silver bismuthate (AgBiO3) (#12)
functional: DFT-PBEsol
highest Γ-point phonon frequency of the simulation cell: 510.6 cm^-1

Ta2Ru intermetallic (#139)
functional: DFT-HSE06
heat of formation: -0.44 eV/atom

cesium silver fluoride Cs2AgF3 (#71)
functional: DFT-PBEsol
theoretical band gap: 2.12 eV

ScZrRuFe intermetallic (#216)
functional: DFT-r2SCAN
electronic density of states near the Fermi level (within about 0.2 eV): 0.533 states/eV per atom
⟨vF⟩: 5.289 10⁵ m/s

PbZn3S2Se2 (Cmm2)
functional: PET-OMat-S (machine-learned potential)
GH: 15.30 GPa
isotropic Young's modulus in the Voigt–Reuss–Hill (VRH) scheme: 40.79 GPa
ν_VRH: 0.333
vL (polycrystal): 3.409 km/s
vt (polycrystal): 1.706 km/s
ΘD (elastic): 195.7 K

K2NaTa3O9 (P-3m1)
functional: MACE-MPA-0+D3(BJ) (machine-learned potential)
minimum optical phonon frequency ω_min at the Γ point (imaginary modes negative): 51.74 cm^-1

Ti2Nb2CN3 (#6)
functional: DFT-r2SCAN
average Ti-site bond length (6 nearest neighbors): 2.190 Å

TaWS2Se2 (P3m1), +2% biaxial strain in the (0001) plane
functional: HSE06+D3(BJ)
electronic density of states near the Fermi level (within about 0.2 eV): 0.353 states/eV per atom
energy difference ΔE with respect to the unstrained lattice: 12.38 meV atom⁻¹
half-trace of the in-plane stress tensor (compression negative): 5.284 GPa

MgCu2SiS4 (Pmn21), -1.2% biaxial strain in the (010) plane
functional: DFT-PBEsol
volume: 18.1 Å³ per atom
experimental value: unstrained MgCu2SiS4 (Pmn21): volume = 18.83 Å³/atom (293 K, diffraction)

InAsS3Se (#1)
functional: DFT-PBEsol
minimum optical phonon frequency ω_min at the Γ point (imaginary modes negative): 59.11 cm^-1
direction-averaged optical dielectric constant: 7.266
zero-frequency electronic refractive index (directional average): 2.696

InAlP2 (Pmn21)
functional: DFT-PBEsol
remark: without LO-TO splitting
highest optical phonon frequency at Γ: 426 cm^-1

V2GeSn (#25)
functional: SOGGA11
theoretical band gap: 0.00 eV

Sn3SeTe2 (#15)
functional: DFT-HSE06
remark: doubtful: it includes the strain energy of another functional's geometry
heat of formation: -0.30 eV/atom

NiCoGeSi (#31), using the IrNiGeSi cell parameters
functional: SCAN
remark: doubtful
electronic density of states near the Fermi level (within about 0.2 eV): 0.287 states/eV per atom

beryllium lithium vanadium oxide BeLiVO4 (#82), ε_biax = +0.75% in the (100) plane
functional: DD-RSH-CAM
theoretical band gap: 7.49 eV

NiAs-type scandium monotelluride, +3% uniaxial strain parallel to [11-20]
functional: TM
volume: 25.2 Å³ per atom

ZnCd3SSe2Te (Cm)
functional: optB88-vdW
directionally averaged hole effective mass (harmonic mean): 0.181 m0

potassium rubidium silver selenide KRb3Ag4Se4 (#107)
functional: DFT-r2SCAN
theoretical band gap: 0.95 eV

RbK3Ge2As4 (#8), -2% uniaxial strain parallel to [100]
functional: DFT-r2SCAN
maximum first-shell bond length around rubidium: 3.668 Å
mean strain normal to the load axis: 0.494 %

TaSnZrSe4Te2 (#8)
functional: BEEF-vdW
volume: 29.8 Å³ per atom

zirconium titanium molybdenum carbide Zr2Ti3MoC6 (#123)
functional: r2SCAN+SOC
theoretical band gap: 0.00 eV

CaMoB4 (P6/mmm)
functional: DFT-PBEsol
ρλ perpendicular to the c-axis: 11.39 10⁻¹⁶ Ω m²
product of resistivity and electron mean free path along the c direction: 38.87 10⁻¹⁶ Ω m²
ν_VRH: 0.136
vL (polycrystal): 9.603 km/s
vt (polycrystal): 6.233 km/s
ΘD (elastic): 949.5 K

Cd4MgBeS2Se4 (Cm)
functional: SCAN+rVV10
directionally averaged hole effective mass (harmonic mean): 0.373 m0

yttrium scandium gallium nitride Y3Sc2GaN6 (#12), using the Y3Sc2InN6 cell parameters
functional: DFT (LDA)
theoretical Eg^dir: 0.482 eV

TlPSSe2 (#71), using the CsPSSe2 cell parameters
functional: DFT-HSE06
⟨dNN⟩: 2.406 Å
average Tl-site bond length (10 nearest neighbors): 3.809 Å

calcium silver phosphide CaAg2P (#8)
functional: DFT-HSE06
electronic density of states near the Fermi level (within about 0.2 eV): 0.344 states/eV per atom
⟨vF⟩: 5.160 10⁵ m/s

TiHg2Cu3 intermetallic (#164)
functional: DFT-r2SCAN
volume: 15.3 Å³ per atom

BaSrCuGa intermetallic (#160)
functional: DFT (LDA)
heat of formation: -0.23 eV/atom

potassium lutetium bromide K3LuBr6 (#12), using the K3LaBr6 cell parameters
functional: DFT-PBEsol
remark: without LO-TO splitting
highest optical phonon frequency at Γ: 157 cm^-1

PdCuAl2 intermetallic (#225)
functional: DFT (LDA)
minimum optical phonon frequency ω_min at the Γ point (imaginary modes negative): 119.7 cm^-1

NbRhCu intermetallic (#107)
functional: revTPSS
electronic density of states near the Fermi level (within about 0.2 eV): 0.950 states/eV per atom
⟨vF⟩: 2.145 10⁵ m/s

Zn2Pd2La4BC (#139), +1.2% uniaxial strain parallel to [100]
functional: DFT-HSE06
electronic density of states near the Fermi level (within about 0.2 eV): 0.472 states/eV per atom
energy difference ΔE with respect to the unstrained lattice: 0.517 meV atom⁻¹
uniaxial normal stress (compression negative): 0.602 GPa